Within r2SCAN+rVV10, NaIn<sub>2</sub>AlF<sub>6</sub> (sodium indium aluminum fluoride) (Fm-3m) is found to have a volume of 14 Å³/atom.

KNaSb<sub>2</sub>S<sub>4</sub> (P1) was studied in r²SCAN, where its volume equals 28 Å³/atom.

BaCuTeF (P2<sub>1</sub>/m) was studied in r²SCAN, where its volume equals 23 Å³/atom.

Within r²SCAN, SrOs2O6 (P-31m) is found to have a volume of 14 Å³/atom.

TaI<sub>2</sub>Cl<sub>2</sub> (Immm) was studied in r2SCAN+D4, where its volume equals 31 Å³/atom.

Within r²SCAN, zirconium monosilicide (Fm-3m) is found to have a volume of 20 Å³/atom. Experiment gives ZrSi (Cmcm) a volume of 17.49 Å³/atom (diffraction).

CaMgP<sub>2</sub> (calcium magnesium phosphide) (R-3m) was studied in r²SCAN, where its volume equals 21 Å³/atom.

Within r²SCAN, intermetallic Ru<sub>2</sub>ZrGa (Fm-3m) is found to have a volume of 15 Å³/atom.

Within r2SCAN+rVV10, Nd2BiN (P4/nmm) is found to have a volume of 26 Å³/atom.

Pt<sub>2</sub>Ge<sub>6</sub>Ir<sub>2</sub>S<sub>7</sub> (Cmc2<sub>1</sub>) was studied in r²SCAN, where its volume equals 18 Å³/atom.

tellurium dioxide (Pna2<sub>1</sub>) was studied in r2SCAN+rVV10, where its volume equals 17 Å³/atom. Experiment gives TeO2 (P41212) a volume of 14.66 Å³/atom (diffraction).

Within r2SCAN+rVV10, KNbB2O6 (Cc) is found to have a volume of 13 Å³/atom.

tantalum monohydride (P4/mbm) (no spin) was studied in r²SCAN, where its volume equals 10 Å³/atom.

Within optB86b-vdW, PbBi2Po2Te2 (R-3m) is found to have a volume of 35 Å³/atom.

Zr<sub>2</sub>HI<sub>6</sub> (Amm2) was studied in optB86b-vdW, where its volume equals 34 Å³/atom.

Within r²SCAN, La2Bi3Te3I9 (Cm) is found to have a volume of 44 Å³/atom.

Within r2SCAN+rVV10, RbZn<sub>2</sub>Cl<sub>5</sub> (rubidium zinc chloride) (P31m) is found to have a volume of 26 Å³/atom.

Within r²SCAN, KNb<sub>2</sub>B<sub>2</sub>O<sub>2</sub> (R-3m) is found to have a volume of 11 Å³/atom.

KNa<sub>2</sub>Mg<sub>2</sub>Sb<sub>4</sub> (potassium sodium magnesium antimonide) (P4/nmm) was studied in r²SCAN, where its volume equals 29 Å³/atom.

Within r2SCAN+rVV10, sodium hexafluoroaluminate (R-3) is found to have a volume of 12 Å³/atom. When Na3AlF6 (P21/c) is measured, the volume is 11.75 Å³/atom (diffraction).

Within r²SCAN, Sm<sub>2</sub>VO<sub>4</sub>(PO<sub>4</sub>) (Pc) is found to have a volume of 12 Å³/atom.

Sr3Ge3H2 (C2/m) was studied in r2SCAN+rVV10, where its volume equals 24 Å³/atom.

LiGe<sub>2</sub>As<sub>3</sub> (Cc) was studied in r²SCAN, where its volume equals 23 Å³/atom.

Within r²SCAN, Na2Nb4O11 (Cm) is found to have a volume of 13 Å³/atom. In the lab, Na2Nb4O11 (C2/c) shows a volume of 12.01 Å³/atom (diffraction).